First-principles data

monoclinic Sr₃CaSb₄N₄ (Cm)
functional: DFT-HSE06
ΔH_mix relative to CaSbN (P21/m) and SrSbN (P21/m): 8.786 meV atom⁻¹

PdCd (P4/mmm)
functional: DFT-r2SCAN
atomic volume: 16.9 Å3/atom
lab value: volume = 16.64 Å³/atom (diffraction)

NbV5Ir2 (P-4m2)
functional: PET-MAD-S 1.6 (machine-learned potential)
atomic volume: 14.1 Å3/atom

D022 NbAl₃, (110) in-plane biaxial strain of -0.8%
functional: SCAN+rVV10
atomic volume: 15.4 Å3/atom

trigonal Rh₃NiGa₂ (P3̄m1)
functional: DFT-HSE06
magnetic moment per atom: 0.31 μB/atom

rhombohedral HgIn₄Sb₄S (R3m), -1% [11̄00] uniaxial strain
functional: DFT-PBEsol
atomic volume: 32.8 Å3/atom

PbLaLiSeTe2 (Cmcm)
functional: WC
hole conductivity effective mass (directional harmonic mean): 0.639 m0

HP1-SiS₂, +0.8% [010] uniaxial strain
functional: DFT (LDA)
theoretical energy band gap: 2.63 eV

InAlP2 (I-42d)
functional: DFT (LDA)
atomic volume: 22.4 Å3/atom

rhombohedral BiFeO3 (R3c)
functional: mBJ
magnetic moment per atom: 0.00 μB/atom
lab value: BiFeO3 (perovskite): saturation moment per atom = 0.01 μB (in a saturating field, 5 K, weak ferromagnetism of canted antiferromagnet, epitaxial film, SQUID magnetometry)

LiCuGa2Se4 (I-42m), -0.5% uniaxial strain along [100]
functional: BLYP
theoretical energy band gap: 0.58 eV

tetragonal MgIn₂SiN₄ (I4̄2m)
functional: HISS
theoretical energy band gap: 3.23 eV